## KFeO$_{2}$ (potassium monoferrite) in #152
HSE06 results
largest atomic moment: 3.71 μB
magnetisation: 0.00 T
lead of parallel spins over the best other order: -332 meV per magnetic atom
measured: KFeO2 (Pbca): ordered moment 3.91 μB (for Fe, neutron powder diffraction)

## IrLuGe in #62
PBEsol results
volume: 17.4 Å³/atom
measured: volume 17.65 Å³/atom (diffraction)

## V$_{2}$MnO$_{7}$ in #166
r²SCAN+U results
energy of formation: -2.12 eV/atom

## NaCuF3 in C2/c
r2SCAN results
density: 4.02 g/cm³
energy above competing phases: 15 meV/atom
cohesive energy: 3.82 eV/atom

## SrCaFe2O5 in Cm
r²SCAN+U results
energy of formation: -2.42 eV/atom

## La$_{2}$AsO$_{2}$ in #70
r2SCAN results
net moment: 0.00 μB/atom

## BeClF in #9
r²SCANh results
calculated least direct gap: 8.12 eV
density: 1.95 g/cm³
energy above competing phases: 33 meV/atom

## BOF (boron fluoride oxide) in #29
HSE06 results
calculated band gap: 11.19 eV

## Ac$_{2}$MnNiO$_{6}$ in #148
r²SCAN+U results
lead of parallel spins with both orders on one structure: 46.5 meV per magnetic atom
change of the lead of parallel spins for each 1% more volume: -1.13 meV per magnetic atom
excess volume of parallel spins over the opposed order: -0.17 %
size of the moments with parallel spins over that in the opposed order: 1.02

## NaTi2O4 in Fd-3m, double counting: fixed, kelvin: 600
PBEsol+DMFT at 600 K with a fixed double counting results
magnetic ions' share of the states at the poorer edge of the gap by DMFT, taken as 0 if there is no gap or a wide band sets it: 0.0 %

## Na3Mg2HgAs3 in P4/nmm
r2SCAN results
volume: 23.3 Å³/atom

## MgCuN in #139
HSE06 results
calculated band gap: 1.54 eV

## Bi$_{3}$Tl$_{2}$Na$_{3}$ in #63
r²SCAN+rVV10 results
energy of formation: -0.22 eV/atom

## CrSi2N4 in P63/mmc
r2SCAN results
density: 3.92 g/cm³
energy above competing phases: 143 meV/atom
cohesive energy: 5.53 eV/atom

## ReBa$_{2}$O$_{4}$ in #139
r2SCAN results
volume: 15.6 Å³/atom

## SnOs$_{5}$Hf$_{4}$ in #166
r2SCAN results
bulk modulus: 238 GPa

## P$_{3}$N$_{3}$Br$_{10}$ in #8
r²SCAN+D4 results
net moment: 0.00 μB/atom

## PtMnO$_{4}$ in #109
r²SCAN+U results
calculated least direct gap: 0.24 eV

## Rb2Pt3Se4 in R-3m
HSE06 results
calculated band gap: 2.20 eV

## AlBa$_{3}$S$_{4}$Cl in #62
r²SCAN+rVV10 results
volume: 27.4 Å³/atom
measured: volume 27.31 Å³/atom (296 K, diffraction)

## CuK$_{5}$Sb$_{2}$ in #166
HSEsol results
calculated least direct gap: 1.60 eV
density: 2.98 g/cm³

## WVB$_{4}$ in #191
r2SCAN results
bulk modulus: 318 GPa

## Tl2BaSnS4 in P21212
r²SCAN+rVV10 results
density: 5.84 g/cm³
energy above competing phases: 25 meV/atom
cohesive energy: 3.84 eV/atom

## NiBC$_{3}$N$_{3}$ in #74
r2SCAN results
remark: the magnetic order is undecided
net moment: 0.08 μB/atom